Calculated properties

Compound; Symmetry; System; Theory; Result; lab value
Mn2VReO6; P2_1/c, #14; -; r2SCAN; formation energy -2.0 eV per atom; -
GdGaAl; P6_3/mmc, #194; -; PBE; "largest atomic moment 7.04 μB; magnetisation 0.00 T; size of the spin polarisation at Fermi level 0.0 %; lead of parallel spins over the best other order -7 meV per magnetic atom"; -
LaRh3B2; P6/mmm; no spin; r2SCAN; volume 14 Å³ per atom; LaRh3B2 (P6/mmm): volume 13.63 Å³/atom (diffraction)
CaVO3; C2/c, #15; -; r2SCAN+U; "density 4.29 g/cm³; energy above competing phases 11 meV/atom"; CaVO3 (perovskite type, Pnma): density 4.291 g/cm³ (X-ray cell volume)
KNi2S2; I4/mmm, #139; -; r2SCAN; volume 18 Å³ per atom; volume 18.44 Å³/atom (diffraction)
Na4LiFeF8; Cmmm; -; r2SCAN+U; formation energy -2.9 eV per atom; -
CeVB4; P6/mmm, #191; -; r2SCAN; formation energy -0.7 eV per atom; -
CeY2Si2; P4/mbm, #127; -; PBE; formation energy -0.6 eV per atom; -